Simulation summary

Formula & Space group & System & observed & Functional & Remark & Result \\
\hline
magnesium zinc oxide Mg₃Zn₂O₅ & No. 12 & - & - & HSE06@PBE & - & calculated widest gap near the Fermi level 4.434 eV; calculated gap between filled and empty levels 4.434 eV \\
GeSi3C4 & P3m1 & - & - & PBE & - & calculated widest gap near the Fermi level 1.966 eV; calculated gap between filled and empty levels 1.966 eV \\
Zn₅S₄Se & No. 8 & - & - & PBE & - & calculated widest gap near the Fermi level 1.925 eV; calculated gap between filled and empty levels 1.925 eV \\
aluminum gallium oxide Al₃GaO₆ & No. 146 & neutral oxygen vacancy (V_O) (site 1 of 2), supercell size: 40 atoms & Al3GaO6 (alloy, R-3c): band gap = 7.88 eV (film, XPS energy-loss onset) & LDA & - & calculated widest gap near the Fermi level 2.881 eV; calculated gap between filled and empty levels 2.881 eV \\
Cs₂IBr & No. 139 & neutral iodine-on-bromine antisite (I_Br), 32-atom supercell at -0.8% (001) epitaxial strain & - & LDA & - & calculated widest gap near the Fermi level 3.873 eV; calculated gap between filled and empty levels 3.873 eV \\
Zn₃S₂Se & No. 156 & - & - & HSE06@PBE & - & calculated widest gap near the Fermi level 2.655 eV; calculated gap between filled and empty levels 2.655 eV \\
muriate of potash & No. 71 & neutral potassium vacancy (V_K), 32-atom supercell at -1% (110) epitaxial strain & undoped KCl (Fm-3m): band gap = 8.2 eV & PBE & - & calculated widest gap near the Fermi level 5.157 eV; calculated gap between filled and empty levels 0.000 eV \\
barium cadmium phosphide BaCd₂P₂ & No. 164 & sulfur substitutional on phosphorus (S_P), on 1 of 12 sublattice sites & undoped BaCd2P2 (P-3m1): band gap = 1.51 eV (extrapolated with Varshni's formula, for 0 K, by photoluminescence) & PBEsol & - & calculated widest gap near the Fermi level 0.560 eV; calculated gap between filled and empty levels 0.000 eV \\
Sn₃GeO₈ & No. 12 & neutral oxygen vacancy (V_O) (site 1 of 3), supercell size: 36 atoms & - & PBE & - & calculated widest gap near the Fermi level 1.084 eV; calculated gap between filled and empty levels 1.084 eV \\
rhenium silver chloride ReAg₂Cl₆ & No. 148 & - & - & HSEsol & doubtful & calculated widest gap near the Fermi level 2.255 eV \\
Al₃PAs₂ & No. 156 & neutral interstitial oxygen (Oᵢ), supercell size: 36 atoms & - & PBEsol & - & calculated widest gap near the Fermi level 1.255 eV; calculated gap between filled and empty levels 1.255 eV \\
TaNbO5 & P2/m & - & - & HSE06 & - & calculated widest gap near the Fermi level 4.249 eV; calculated gap between filled and empty levels 4.249 eV \\